Simulation summary

K4Ni8Ga (C2/m)
functional: DFT (PBE)
lattice constant a: 18.93 Å
lattice constant b: 5.199 Å
lattice constant c: 10.11 Å
β of the conventional cell: 97.10 °

NbRuB (P-62m), -3% uniaxial strain along [11-20]
functional: DFT (PBE)
lattice constant a: 6.264 Å
lattice constant c: 3.292 Å
density: 9.272 g/cm³
mean distance to the nearest neighbour: 2.348 Å
shortest distance from Ru to its first shell of neighbours: 2.224 Å
longest distance from Ru to its first shell of neighbours: 2.808 Å

Sc2YAl3O9 (Cmmm), at 2 GPa
functional: DFT (PBE)
lattice constant a: 5.185 Å
lattice constant b: 15.64 Å
lattice constant c: 3.665 Å
density: 4.512 g/cm³
mean distance to the nearest neighbour: 1.926 Å
shortest distance from Al to its first shell of neighbours: 1.810 Å

α-VSO5 (P4/n), no spin
functional: DFT (PBEsol)
lattice constant a: 6.283 Å
lattice constant c: 4.090 Å
density: 3.353 g/cm³
mean distance to the nearest neighbour: 1.516 Å
lab value: VSO5 (α, P4/n): density = 3.36 g/cm³ (powder, X-ray density); VSO5 (P4/n): a = 6.261, c = 4.101 Å (diffraction)

Nb2Re2Se7Te (Pm), -1.5% biaxial strain in the (001) plane
functional: PBE+D3(BJ)
lattice constant a: 5.889 Å
lattice constant b: 3.244 Å
lattice constant c: 12.70 Å
density: 8.479 g/cm³
mean distance to the nearest neighbour: 2.554 Å
shortest distance from Se to its first shell of neighbours: 2.474 Å

Au2InGaO4 (C2/m), -1% uniaxial strain along [001]
functional: DFT (r2SCAN)
lattice constant a: 12.46 Å
lattice constant b: 3.162 Å
lattice constant c: 5.440 Å
density: 10.04 g/cm³
mean distance to the nearest neighbour: 2.036 Å
shortest distance from Ga to its first shell of neighbours: 1.976 Å

Ru9Rh (P-6m2), -2% biaxial strain in the (0001) plane
functional: DFT (r2SCAN)
lattice constant a: 2.653 Å
lattice constant c: 21.63 Å
density: 12.76 g/cm³
mean distance to the nearest neighbour: 2.635 Å
shortest distance from Ru to its first shell of neighbours: 2.619 Å
longest distance from Ru to its first shell of neighbours: 2.688 Å

TiNbSi4 (F222), +0.75% uniaxial strain along [001]
functional: DFT (PBEsol)
lattice constant a: 4.774 Å
lattice constant b: 8.249 Å
lattice constant c: 8.632 Å
density: 4.946 g/cm³
mean distance to the nearest neighbour: 2.545 Å
shortest distance from Nb to its first shell of neighbours: 2.585 Å